Computed values

Q: What does r²SCAN+rVV10 give for a (011) slab of yttrium hafnium sulfide Y₂HfS₅ (Pnma, No. 62)?
A: The semi-local DFT ionization potential (IP) is 4.86 eV and the electron affinity (semilocal DFT) is 3.35 eV.

Q: What does r²SCAN give for dilute-limit Ge incorporation in platinum silicide Pt₂Si (I4/mmm, No. 139)?
A: The enthalpy of solution of Ge substituting for Si is -0.81 eV, the E_sol(Ge_Si) at the solubility limit is 0.05 eV, the volume change per Ge atom substituting for Si is 3.4 Å3 and the Ge_Si–vacancy binding energy is -0.01 eV.

Task: estimate the r²SCAN result for the barium chromium oxide BaCrO₄ (Pnma, No. 62).
Answer: ρ 4.55 g/cm³, E_compound − E_competing phases -177 meV atom⁻¹ and cohesive energy per atom 5.40 eV per atom
Experiment gives it a density of 4.5 g/cm³ (orthorhombic, 298 K).

Task: estimate the r²SCAN result for wurtsalt ZnZrN₂ (P3m1, No. 156).
Answer: formation energy of the most stable exchange antisite pair 1.24 eV

Q: What does r²SCAN+rVV10 give for the yttrium bismuth telluride YBiTe₃ (R-3m, No. 166)?
A: The ρ is 6.46 g/cm³, the E_compound − E_competing phases is 41 meV atom⁻¹ and the cohesive energy per atom is 3.82 eV per atom.
Experimentally, YBiTe3 (Bi2Te2S type, R-3m) has a density of 6.7 g/cm³ (X-ray density).

Task: estimate the r²SCAN+rVV10 result for V_Bi× in barium bismuth arsenide Ba₃BiAs₄ (Immm, No. 71) (Bi-rich).
Answer: formation energy 1.25 eV

Q: What does an estimate of Ce³⁺'s light (PBEsol ΔSCF and a learned potential's force constants) give for fergusonite LuTaO₄ (C2/c, No. 15)?
A: The estimated Stokes shift for trivalent cerium is 0.36 eV and the estimated FWHM of each of the two Ce³⁺ emission bands at 300 K is 270 meV.

Task: estimate the r²SCAN result for CdSiP₂ (I-42d, No. 122).
Answer: net spin moment 0.00 μB/atom

Q: What does r²SCAN give for CuAl₂O₄ spinel?
A: The ρ is 4.57 g/cm³, the E_compound − E_competing phases is 73 meV atom⁻¹ and the cohesive energy per atom is 5.72 eV per atom.
Measurements on CuAl2O4 (Fd-3m) find a density of 4.6 g/cm³ (spinel, X-ray density).

Task: estimate the r²SCAN result for the thorium platinum antimonide Th₃Pt₃Sb₄ (I-43d, No. 220).
Answer: ρ 11.99 g/cm³, E_compound − E_competing phases -219 meV atom⁻¹ and cohesive energy per atom 5.78 eV per atom

Q: What does HSE give for AgCd2AlTe4 (I-42m)?
A: The calculated band gap is 1.83 eV.

Q: What does r²SCAN+rVV10 give for a (102) slab of YZrRu₂ intermetallic (P4/mmm, No. 123)?
A: The E_surf is 2.32 J m⁻².

Q: What does HSE give for the calcium hafnium oxide CaHfO₃ (I4/mcm, No. 140)?
A: The volume per atom is 13.0 Å³ per atom.

Task: estimate the r²SCAN+rVV10 result for the palladium selenide Pd₂Se₃ (Pmmn, No. 59).
Answer: exfoliation energy per unit area 18.3 meV/Å^2 and E_exf (no vdW term) 3.87 meV/Å^2

Q: What does r²SCAN give for Cs(NO₃)₂ (C2/c, No. 15)?
A: The formation energy is -0.61 eV per atom.

Task: estimate the r²SCAN+U+rVV10 result for the titanium tungsten oxide Ti₂WO₆ (P-31m, No. 162).
Answer: net spin moment 0.22 μB/atom

Q: What does r²SCAN+rVV10 give for the (10-1) surface of Ba2SiSe4 (P21/m)?
A: The E_surf is 0.36 J m⁻².

Task: estimate the r²SCAN result for the radium niobium oxide Ra₅Nb₄O₁₅ (P-3m1, No. 164).
Answer: bulk modulus K 114 GPa

Q: What does r²SCAN+U give for Ca12Fe4Al4Zr7TiSi4O48 (P1)?
A: The formation energy is -3.33 eV per atom.

Q: What does r²SCAN give for RhPd₂ intermetallic (P-3m1, No. 164)?
A: The ρ is 11.90 g/cm³, the E_compound − E_competing phases is 57 meV atom⁻¹, the cohesive energy per atom is 4.49 eV per atom and the Fermi-level density of states is 1.18 per eV per atom.

Task: estimate the r²SCAN result for the potassium calcium antimonide KCaSb (P4/nmm, No. 129).
Answer: net spin moment 0.00 μB/atom

Task: estimate the derived from a search for surface states (r²SCAN) result for the strontium thulium oxide SrTm₂O₄ (Pnma, No. 62) (remark: 4f levels left out).
Answer: surface band gap as a percentage of the bulk gap at the semi-local level 79 %

Q: What does r²SCAN+rVV10 give for the lead technetium selenide Pb₃₁TcSe₃₂ (I4/mmm, No. 139)?
A: The ρ is 8.18 g/cm³, the E_compound − E_competing phases is 35 meV atom⁻¹, the cohesive energy per atom is 3.59 eV per atom and the Fermi-level density of states is 0.00 per eV per atom.

Q: What does r²SCAN+rVV10 give for a (101) slab of hafnium chromium carbide Hf₂Cr₂C₃ (C2/m, No. 12)?
A: The E_surf is 2.43 J m⁻².

Q: What does r²SCAN give for the nickel tin phosphide Ni₁₀SnP₃ (P-3m1, No. 164)?
A: The ρ is 8.33 g/cm³, the E_compound − E_competing phases is -10 meV atom⁻¹, the cohesive energy per atom is 4.71 eV per atom and the Fermi-level density of states is 0.32 per eV per atom.

Q: What does r²SCAN give for the chromium vanadium oxide CrV₂O₅ (C2/c, No. 15)?
A: The maximum local moment m_max is 2.48 Bohr magnetons, the μ_0M is 0.87 T and the lowest energy among non-FM spin configurations, referenced to FM is 5 meV per magnetic atom.

Task: estimate the r²SCAN+rVV10 result for SrAlSiH (P3m1).
Answer: volume per atom 18.9 Å³ per atom

Task: estimate the HSE06+D3 result for the potassium tin oxide K₂Sn₂O₃ (R-3m, No. 166).
Answer: calculated E_g^dir 1.54 eV, calculated band gap in the presence of spin-orbit coupling 1.44 eV, ρ 4.27 g/cm³ and E_compound − E_competing phases 9 meV atom⁻¹
Experiment gives it a density of 3.98 g/cm³ (rhombohedral).

Q: What does r²SCAN give for Mn₂VGa intermetallic (Fm-3m, No. 225)?
A: The ρ is 6.88 g/cm³, the E_compound − E_competing phases is -43 meV atom⁻¹, the cohesive energy per atom is 3.79 eV per atom and the Fermi-level density of states is 0.50 per eV per atom.

Task: estimate the r²SCAN result for In4As3P (Pmm2).
Answer: bulk modulus K 60 GPa

Task: estimate the r²SCAN result for Bᵢ in hafnium titanium carbide Hf₂TiC₃ (P-3m1, No. 164).
Answer: net cell magnetic moment change ΔM for one added B atom 0.00 Bohr magnetons

Task: estimate the r²SCAN+rVV10 result for Pd₃GeP₁₆F₄₈ (R3m, No. 160).
Answer: formation energy -2.38 eV per atom